First-principles data

Stillinger-Weber (force field) gives orthorhombic Hg3Se2Te [C222] (remark: without LO-TO splitting) a highest optical phonon frequency at Γ of 209 cm^-1.

DFT-PBEsol gives Pd2InGa [P4/mmm] (remark: without LO-TO splitting) a highest optical phonon frequency at Γ of 179 cm^-1.

DFT-r2SCAN predicts that trigonal ScYRb2S4 [P-3m1] (remark: without LO-TO splitting) has a highest optical phonon frequency at Γ of 341 cm^-1.

DFT-r2SCAN gives HfZr2TiO8 [Pm] (+2% biaxial strain in the (001) plane) (remark: without LO-TO splitting) a highest optical phonon frequency at Γ of 960 cm^-1.

r2SCAN+D3(BJ)-ATM gives monoclinic CdSrH2O2F2 [Pm] (cell parameters taken from CaCdH2O2F2) (remark: without LO-TO splitting) a highest optical phonon frequency at Γ of 3560 cm^-1.

Stillinger-Weber (force field) predicts that orthorhombic ordered Hg0.4Zn0.6S0.4Te0.6 [Imm2] (under uniaxial strain of +2% in the [100] direction, other dimensions fixed) (remark: without LO-TO splitting) has a highest optical phonon frequency at Γ of 404 cm^-1.

PBEsol+U gives tetragonal ULi3O4 [I4/mmm] (remark: doubtful; without LO-TO splitting) a highest optical phonon frequency at Γ of 598 cm^-1.

DFT-PBEsol predicts that BaAg2Zn [R-3m] (remark: without LO-TO splitting) has a highest optical phonon frequency at Γ of 162 cm^-1.

rVV10 predicts that tetragonal C2HgN2 [I-42d] (pressure: 0.5 GPa) (remark: without LO-TO splitting) has a highest optical phonon frequency at Γ of 2193 cm^-1. When C2HgN2 (I-42d) at ambient pressure is measured, the highest zone-centre phonon is 2194 cm⁻¹ (infrared spectroscopy).

rVV10 predicts that monoclinic AuAgS2 [C2/m] (uniaxial strain ε = -1% along [100]) (remark: without LO-TO splitting) has a highest optical phonon frequency at Γ of 301 cm^-1.

SevenNet-l3i5 (machine-learned potential) gives orthorhombic Ag2TiSc [Pmma] (remark: doubtful: it relaxed to a cell whose proportions differ from the given one's by over 8%; without LO-TO splitting) a highest optical phonon frequency at Γ of 203 cm^-1.

DFT-PBEsol predicts that rhombohedral Al2LuYO6 [R-3] (remark: without LO-TO splitting) has a highest optical phonon frequency at Γ of 673 cm^-1.

DFT-PBEsol predicts that trigonal Sb3Al3N2As4 [P3m1] (remark: without LO-TO splitting) has a highest optical phonon frequency at Γ of 599 cm^-1.

PET-OMat-S (machine-learned potential) gives trigonal ordered Mg0.25Hg0.25Zn0.5Te [P3m1] (remark: without LO-TO splitting) a highest optical phonon frequency at Γ of 263 cm^-1.

DFT-r2SCAN predicts that cubic GaCu3 [Fm-3m] (remark: doubtful; without LO-TO splitting) has a highest optical phonon frequency at Γ of 218 cm^-1.

DFT-PBEsol gives trigonal ordered HgS0.5Se0.25Te0.25 [P3m1] (remark: without LO-TO splitting) a highest optical phonon frequency at Γ of 267 cm^-1.

DFT-r2SCAN gives tetragonal In3MgBa [I-4m2] (+0.5% biaxial strain parallel to (001)) (remark: without LO-TO splitting) a highest optical phonon frequency at Γ of 190 cm^-1.

DFT-r2SCAN predicts that InMoO4F [C2/m] (+1.5% uniaxial strain along [001]) (remark: without LO-TO splitting) has a highest optical phonon frequency at Γ of 993 cm^-1.

DFT-PBEsol gives tetragonal AuPt5 [P4/mmm] (-1.2% biaxial strain parallel to (001)) (remark: without LO-TO splitting) a highest optical phonon frequency at Γ of 188 cm^-1.

DFT-PBEsol predicts that cubic Y2ZnO4 [Fd-3m] (remark: without LO-TO splitting) has a highest optical phonon frequency at Γ of 547 cm^-1.

DFT-PBEsol predicts that tetragonal TiHf2In [P4/mmm] (remark: without LO-TO splitting) has a highest optical phonon frequency at Γ of 248 cm^-1.

DFT-r2SCAN gives triclinic BiInRb2IBr5 [P1] (remark: without LO-TO splitting) a highest optical phonon frequency at Γ of 147 cm^-1.

DFT-HSE06 predicts that orthorhombic ordered RhCd0.5Zn1.5 [Cmmm] (remark: without LO-TO splitting) has a highest optical phonon frequency at Γ of 216 cm^-1.

DFT-r2SCAN predicts that rhombohedral Fe2KIO6 [R3] (remark: without LO-TO splitting) has a highest optical phonon frequency at Γ of 702 cm^-1.

MACE-MPA-0 (machine-learned potential) predicts that orthorhombic BiSr2Sb2 [Immm] (remark: without LO-TO splitting) has a highest optical phonon frequency at Γ of 119 cm^-1.

DFT-HSE06 gives orthorhombic CuCa2O3 [Immm] (remark: without LO-TO splitting) a highest optical phonon frequency at Γ of 649 cm^-1. In the lab, it shows a highest zone-centre phonon of 670 cm⁻¹ (powder, FTIR transmission).

DFT-r2SCAN predicts that tetragonal Ga4Cu2Fe [I4/mmm] (remark: without LO-TO splitting) has a highest optical phonon frequency at Γ of 292 cm^-1.

DFT-PBEsol gives rhombohedral AuBr3 [R-3m] (remark: without LO-TO splitting) a highest optical phonon frequency at Γ of 165 cm^-1.

DFT-PBEsol gives Ti2GaGe3 [Amm2] (+2.4% biaxial strain in the (001) plane, other dimensions held) (remark: without LO-TO splitting) a highest optical phonon frequency at Γ of 270 cm^-1.

MACE-MPA-0 (machine-learned potential) predicts that trigonal Mo3TiC2N2 [P-3m1] (remark: without LO-TO splitting) has a highest optical phonon frequency at Γ of 551 cm^-1.

DFT-PBEsol predicts that GaAl2As2Sb [Imm2] (+3.6% biaxial strain in the (010) plane) (remark: without LO-TO splitting) has a highest optical phonon frequency at Γ of 329 cm^-1.

DFT-PBEsol gives tetragonal ordered SrMgSi0.5Ge0.5 [P4mm] (uniaxial strain ε = -2.25% along [110]) (remark: without LO-TO splitting) a highest optical phonon frequency at Γ of 292 cm^-1.